L12 Al3Ti was studied in PBEsol (remark: without LO-TO splitting), where its top optical phonon equals 353 cm-1.
Within MACE-MPA-0 (machine-learned potential), Co2CdAsP [I4mm, No. 107] (remark: without LO-TO splitting) is found to have a top optical phonon of 309 cm-1.
Within PBEsol, Ir2CoMgB [P4/mmm, No. 123] (remark: without LO-TO splitting) is found to have a top optical phonon of 691 cm-1.
MgBe4Te5 [I-4m2, No. 119] was studied in PET-OMat-S+D3(BJ) (machine-learned potential) (remark: without LO-TO splitting), where its top optical phonon equals 531 cm-1.
Within PBEsol, B3AlSb3As [Pmm2, No. 25] (remark: without LO-TO splitting) is found to have a top optical phonon of 603 cm-1.
Within PBEsol, cubic perovskite NbCaO3 [Pm-3m, No. 221] (remark: without LO-TO splitting) is found to have a top optical phonon of 659 cm-1.
Within PBEsol, OsU2C2 [I4/mmm, No. 139] (+2.4% biaxial strain in the (001) plane) (remark: without LO-TO splitting) is found to have a top optical phonon of 662 cm-1.
Within GFN1-xTB (tight binding), Cu8Ga [I4/mmm] (remark: without LO-TO splitting) is found to have a top optical phonon of 147 cm-1.
Bi2UO6 [P-3m1, No. 164] was studied in PBEsol (remark: without LO-TO splitting), where its top optical phonon equals 632 cm-1.
Within rVV10, SiS2 [P2_1/c, No. 14] (on the lattice of GeS2) (remark: without LO-TO splitting) is found to have a top optical phonon of 580 cm-1. Measurements on unstrained SiS2 (bulk chain structure of edge-sharing tetrahedra, Ibam) find a highest zone-centre phonon of 630 cm⁻¹ (Raman).
Within PET-OMat-S (machine-learned potential), SnAg6 [R-3m, No. 166] (remark: without LO-TO splitting) is found to have a top optical phonon of 133 cm-1.
Within PBEsol, LuBaP2O8 [P-3m1, No. 164] (remark: without LO-TO splitting) is found to have a top optical phonon of 1010 cm-1.
ordered Ge0.5Si2.5N4 [F-43m, No. 216] was studied in PBEsol (remark: without LO-TO splitting), where its top optical phonon equals 960 cm-1.
AgPt8 [I4/mmm, No. 139] was studied in SevenNet-0 (machine-learned potential) (remark: without LO-TO splitting), where its top optical phonon equals 149 cm-1.
Within MACE-MPA-0 (machine-learned potential), PdCuRu10 [P-6m2, No. 187] (remark: without LO-TO splitting) is found to have a top optical phonon of 224 cm-1.
Ru2NiGeSi2 [P4/mmm] was studied in PBEsol (remark: without LO-TO splitting), where its top optical phonon equals 413 cm-1.
Within EAM (force field), CuNi3Fe2 [P4/mmm, No. 123] (remark: without LO-TO splitting) is found to have a top optical phonon of 300 cm-1.
SnSiNi6Ge4 [P6/mmm] was studied in MACE-MPA-0 (machine-learned potential) (remark: without LO-TO splitting), where its top optical phonon equals 319 cm-1.
Within MACE-MPA-0 (machine-learned potential), LiYBaTe3 [P2_1/m, No. 11] (remark: without LO-TO splitting) is found to have a top optical phonon of 336 cm-1.
ordered CdSnS1.5Se0.5 [R-3m, No. 166] was studied in PET-OMAD-S (machine-learned potential) (remark: without LO-TO splitting), where its top optical phonon equals 236 cm-1.
TiPtNiRu [F-43m, No. 216] was studied in SOGGA (remark: without LO-TO splitting), where its top optical phonon equals 192 cm-1.
Within PET-OMAD-S (machine-learned potential), PbCd3SSe3 [P3m1] (remark: without LO-TO splitting) is found to have a top optical phonon of 205 cm-1.
Within PET-OMAD-S+D3(BJ) (machine-learned potential), ZnSb2Te [R3m, No. 160] (remark: without LO-TO splitting) is found to have a top optical phonon of 207 cm-1.
Mo3V2Ta [I4/mmm, No. 139] was studied in PET-MAD-S 1.6 (machine-learned potential) (remark: without LO-TO splitting), where its top optical phonon equals 252 cm-1.
ScTiCu2 [P4/mmm] was studied in PET-OMat-S (machine-learned potential) (remark: without LO-TO splitting), where its top optical phonon equals 231 cm-1.
Al3Ag3Ti2 [Pmmm, No. 47] was studied in MACE-MPA-0 (machine-learned potential) (remark: without LO-TO splitting), where its top optical phonon equals 296 cm-1.
Within PBEsol, Pd3Se4 [Fd-3m, No. 227] (remark: without LO-TO splitting) is found to have a top optical phonon of 244 cm-1.
Within GAM, thortveitite-type V2Mn2O7 (remark: without LO-TO splitting) is found to have a top optical phonon of 848 cm-1.
InMgCl5 [Immm, No. 71] was studied in PBEsol (remark: without LO-TO splitting), where its top optical phonon equals 502 cm-1.
CuCo4Ti3 [R-3m, No. 166] was studied in EAM (force field) (remark: without LO-TO splitting), where its top optical phonon equals 287 cm-1.
Within MACE-MPA-0 (machine-learned potential), Cu4NdLa2Mg4 [Immm, No. 71] (remark: doubtful: it relaxed to a cell whose proportions differ from the given one's by over 8%; without LO-TO splitting) is found to have a top optical phonon of 239 cm-1.
Within PET-OMat-S (machine-learned potential), Al4Ta3 [Immm, No. 71] (remark: without LO-TO splitting) is found to have a top optical phonon of 407 cm-1.